DFT results

rhombohedral InGa₄AsSb₄ (R3m, No. 160) ((11-20)-plane biaxial strain: +0.5%) was studied in PET-MAD-S 1.6 (machine-learned potential), where its E_strained − E_unstrained equals 0.425 meV atom⁻¹ and its average in-plane normal stress (+ tensile, − compressive) equals 0.489 GPa.
rhombohedral CoCu₃ (R-3m, No. 166) was studied in MACE-MPA-0 (machine-learned potential), where its atomic volume equals 11.7 A^3/atom.
Within GW (G0W0@PBE), cubic zinc telluride ((001)-plane biaxial strain: +1.5%) is found to have a calculated band gap of 1.79 eV. Measurements on unstrained ZnTe (F-43m) find a band gap of 2.3 eV (bulk).
tetragonal Pd₃In₄Sn (P4mm, No. 99) was studied in PET-OMat-S (machine-learned potential) (remark: doubtful: it includes the strain energy of another functional's geometry), where its formation enthalpy equals -0.32 eV atom⁻¹.
Within r²SCAN, α-lithium gallate (R-3m, No. 166) (under uniaxial strain of +1.2% in the [11-20] direction) is found to have an atomic volume of 8.9 A^3/atom. In experiments on unstrained LiGaO2 (Pna21), the volume is 10.75 Å³/atom (diffraction).
ilmenite (TiFeO₃) (strained +6.75% in shear between [1-100] and [0001]) was studied in GGA-PBE, where its electronic DOS in a window of about ±0.2 eV centered on the Fermi energy equals 0.329 states/eV per atom, its electron spin polarization in an energy window around EF equals -100 % and its largest local spin magnetic moment μ_spin equals 3.595 Bohr magnetons. Measurements on unstrained TiFeO3 (R-3) find an ordered moment of 4 μB (for Fe, approximate, neutron diffraction).
Within GGA-PBEsol, rhombohedral Li₄Fe₃NiO₈ (R-3m, No. 166) ((0001)-plane biaxial strain: -2.4%) is found to have a strain along the (0001) plane normal of 1.716 %.
Within GGA-PBEsol, simple cubic bismuth is found to have a K0 of 53 GPa. When Bi (R-3m) is measured, the bulk modulus is 31 GPa (polycrystal).
Within GW (G0W0@PBE), B2NP (R3m) is found to have a calculated band gap of 1.24 eV.
2H-silicon carbide (initialized in the wurtzite phase) was studied in PET-OMAD-S+D3(BJ) (machine-learned potential), where its atomic volume equals 10.2 A^3/atom. Experimentally, it has a volume of 10.34 Å³/atom (diffraction).
Within LDA, monoclinic ZnN₂H₄S (P2₁, No. 4) is found to have an electron effective mass of 0.62 m_0.
Within GLLB-SC, monoclinic MgCdZn₂Te₄ (Cm, No. 8) is found to have an electron effective mass of 0.13 m_0.
trigonal Ga₅AlPAs₅ (P3m1, No. 156) (under uniaxial strain of +1% in the [1-100] direction) was studied in GFN1-xTB (tight binding), where its E_strained − E_unstrained equals 0.560 meV atom⁻¹ and its uniaxial stress (+ tensile, − compressive) equals 0.798 GPa.
HfO2 (P42/nmc) (-1% biaxial strain in the (110) plane) was studied in GGA-PBEsol, where its calculated band gap equals 4.53 eV. In the lab, unstrained HfO2 (monoclinic, P21/c) shows a band gap of 5.7 eV.
Within rVV10, orthorhombic Sn₄SiC₃ (Pmm2, No. 25) (P = 1 GPa) is found to have an atomic volume of 19.2 A^3/atom.
Within GGA-PBE, SiGeO4 (Cmmm) is found to have a calculated Eg^dir of 2.589 eV.